Calculated properties

According to GGA-PBEsol, sillenite-type Bi12GeO20 has a formation energy from the elements of -1.32 eV per atom. At the revPBE level, TbFeO3 (Pnma) (remark: 4f moments left out) shows a site-resolved spin magnetic moment of Fe of 3.59 μB. Measurements on it find an ordered moment of 4.8 μB (for Fe, 1.5 K, neutron diffraction). According to r²SCAN, cubic urania has a cell parameter a of 5.469 Å. As measured, it has a = 5.468 Å (fluorite). According to r2SCAN+D3, K3GdF6 (P21/c) (remark: without LO-TO splitting) has a top zone-centre optical mode of 464 cm⁻¹. According to rVV10, CaZn2P2 (P-3m1) has a calculated minimum direct band gap of 0.89 eV. According to HSE, spinel zinc cobaltite (remark: the highest polar mode's) has a TO(Γ) frequency of 688 cm⁻¹. At the r2SCAN+rVV10 level, marcasite chromium diantimonide shows a compressional wave velocity vp of 4.36 km/s, a transverse speed of sound of 2.60 km/s and a θ_Debye of 299 K. Experimentally, it has a Debye temperature of 291.1 K (single crystal, calorimetric, T^3 fit of low-temperature heat capacity). At the r2SCAN+U level, TbMnO3 (Pnma) (remark: with HSE06's ε∞) shows a highest zone-center phonon frequency with LO-TO splitting of 703 cm⁻¹.